Simulation summary

Formula	Space group	Method	V/N [A^3/atom]	observed
W6Mo2Cr	Fmmm	DFT (r2SCAN)	15.4	-
Ag$_{8}$Ga$_{4}$Y	I4/mmm	DFT (r2SCAN)	17.6	-
Ra4PbTe5	I4/mmm	r²SCAN+rVV10	44.6	-
MgCd2O3	P-3m1	DFT (r2SCAN)	11.8	-
ClF$_{2}$Ni	R$\bar{3}$m	r²SCAN+U+rVV10	16.4	-
Ga$_{5}$Ir$_{2}$Sr	Immm	DFT (r2SCAN)	18.8	-
Mg3Ni2Ga3	Cmcm	DFT (r2SCAN)	16.3	-
AlSe$_{8}$W$_{4}$	F$\bar{4}$3m	DFT (r2SCAN)	20.6	-
AuPd$_{5}$Ti$_{2}$	Pbam	DFT (r2SCAN)	15.2	-
PaS$_{6}$U$_{2}$	Immm	DFT (r2SCAN)	23.2	-
PbBi2O6	P42/mnm	DFT (r2SCAN)	14.9	-
LaSiSn	Cmcm	DFT (r2SCAN)	27.0	-
KO$_{6}$ScSe$_{2}$	Pnma	DFT (r2SCAN)	15.3	-
PdPt$_{2}$Rb$_{2}$S$_{4}$	Fmmm	r²SCAN+rVV10	24.4	-
F$_{6}$PbRb$_{3}$	P2$_{1}$/c	DFT (r2SCAN)	21.4	-
caesium hexafluorouranate(V)	R$\bar{3}$	r²SCAN+U	19.3	volume 19.58 Å³/atom (diffraction)
Ir$_{3}$Ti$_{2}$Zr$_{3}$	P6$_{3}$/mcm	DFT (r2SCAN)	17.8	-
In$_{2}$Ir$_{2}$Mg$_{3}$	R$\bar{3}$m	DFT (r2SCAN)	18.7	-
AlPtRhSc	F$\bar{4}$3m	DFT (r2SCAN)	15.4	-
Ir$_{2}$K$_{3}$O$_{9}$Zr	P6$_{3}$/mmc	DFT (r2SCAN)	13.7	-
HgNp$_{3}$Rb$_{3}$S$_{8}$	C2/m	r²SCAN+rVV10	29.0	-
AsO$_{6}$PtRa	P312	DFT (r2SCAN)	15.1	-
BiCa$_{2}$Ge$_{2}$	P4/mbm	r²SCAN+rVV10	25.4	-
Er2Co2Al	Immm	DFT (r2SCAN)	18.0	-